Crystal & Symmetry & System & Functional & Remark & Result & experiment \\
\hline
BiSAt & P2_1/m & [100] axis strained uniaxially by +1.5% & PET-MAD-S 1.6+D3(BJ) (machine-learned potential) & - & atomic volume 36 Å³ per atom & - \\
ZnCuAs & Cmcm & - & rVV10 & - & atomic volume 17 Å³ per atom & - \\
CuNa4KO2Se & P4/mmm & - & MACE-MPA-0+D3(BJ) (machine-learned potential) & - & atomic volume 21 Å³ per atom & - \\
Ba4PO & P2/m & - & HSE03+SOC & - & density of states within about 0.2 eV of the Fermi energy 0.743 states/eV per atom & - \\
ZnMoTi2 & Fm-3m & - & DFT-r2SCAN & - & mass density 6.895 g/cm³; mean nearest-neighbour distance 2.719 Å; unit cell dimension a 6.280 Å; ⟨d_NN⟩ (Mo site, 12-fold coordination) 2.859 Å & - \\
KSeO2F & P21/m & -0.8% uniaxial strain along [100] & DFT-r2SCAN & - & strain energy E_s 0.156 meV/atom; applied uniaxial stress (σ > 0 for tension) -0.347 GPa & - \\
MnSr2O2Cl2 & I4/mmm & [001] axis strained uniaxially by -1.6% & DFT-HSE06 & - & computed band-gap energy 1.5 eV & - \\
hexagonal MoTe2 & - & 1 GPa & r²SCAN+rVV10 & - & unit cell dimension a 3.530 Å; c lattice constant 13.96 Å; mass density 7.739 g/cm³; mean nearest-neighbour distance 2.718 Å; minimum first-shell coordination distance d_min of Te 2.718 Å; maximum first-shell Te–neighbour separation r_max 2.718 Å & MoTe2 (2H (α), P63/mmc) at ambient pressure: density = 7.8 g/cm³; MoTe2 (2H hexagonal, P63/mmc) at ambient pressure: a = 3.519, c = 13.963 Å (powder, 300 K, X-ray pair distribution function refinement) \\
MoGeSi & P4/mmm & - & vdW-DF2 & - & atomic volume 16 Å³ per atom & - \\
NiCuTe & F-43m & at 10 GPa & DFT-HSE06 & - & density of states within about 0.2 eV of the Fermi energy 0.349 states/eV per atom; mean Fermi speed 8.752 10⁵ m/s & - \\
Mo2Ti2N3 & C2/m & - & DFT-r2SCAN & - & ΔE_f -1.1 eV per atom & - \\
Al4B2As3Sb3 & P3m1 & - & TM & - & ΔE_f 0.2 eV per atom & - \\
Bi2SmO4Br & P4/mmm & - & DFT-PBEsol & - & unit cell dimension a 3.891 Å; c lattice constant 9.162 Å; mass density 8.525 g/cm³; mean nearest-neighbour distance 2.407 Å & a = 3.908, c = 9.194 Å (diffraction) \\
Ni7Li & Fm-3m & - & DFT-r2SCAN & - & net magnetization 0.5 μB/atom & - \\
InTa7 & Fm-3m & - & DFT-PBEsol & doubtful: the cell is unstable against strain in DFT & stiffness matrix element C11 144.9 GPa; stiffness matrix element C12 217.1 GPa; stiffness matrix element C44 80.84 GPa & - \\
AgAlTe2 & P42/m & - & DFT-HSE06 & - & lowest optical-branch frequency at the BZ center (negative for an imaginary mode) 30.17 1/cm & - \\